{"compound": "rhombohedral Hf₂ZrS₆", "space_group": "R3̄", "method": "DFT-LDA", "mean electron effective mass [electron masses]": 0.49}
{"compound": "trigonal Cu₂ScGaO₄", "space_group": "P3̄m1", "system": "neutral vacant Sc site, supercell size: 32 atoms", "method": "GGA-PBE", "net spin moment of the cell [μB]": 3, "largest spin moment on one atom [μB]": 0.214}
{"compound": "rhombohedral NiSnSb₂", "space_group": "R3m", "system": "In incorporated on the Ni sublattice, 1/7 substitution", "method": "DFT-LDA", "density of states within about 0.4 eV of the Fermi level [states/eV per atom]": 0.462}
{"compound": "cubic BaSrLiReO₆", "space_group": "F4̄3m", "method": "GGA-PBE", "mean electronic relative permittivity": 4.778, "long-wavelength refractive index (mean over directions)": 2.186, "birefringence (extraordinary less ordinary index)": 0.000}
{"compound": "Ti₃SnSe₈", "system": "neutral Sn-on-Se antisite defect (next to 1 Sn and 2 Ti) in a sheet, 36-atom supercell, referenced to the pure elements", "method": "GGA-PBE", "remark": "doubtful: it includes the strain energy of another functional's geometry", "formation energy [eV]": 1.05}
{"compound": "diamond cubic Si", "space_group": "Fd-3m", "system": "(111) surface, 6.3 Å film, hydrogen-capped", "lab value": "bulk Si (Fd-3m): band gap 1.17 eV (0 K)", "method": "PBE0@PBE", "calculated band gap [eV]": 2.74}
{"compound": "rock-salt NaBr", "lab value": "volume 26.65 Å³/atom (305 K, diffraction)", "method": "r2SCAN meta-GGA", "volume [Å³ per atom]": 26.2}
{"compound": "MgO", "system": "(101̄0) thin film, thickness ≈ 14 Å, Ni substituted for the outermost Mg", "method": "GGA-PBEsol", "largest spin moment on one atom [μB]": 1.446}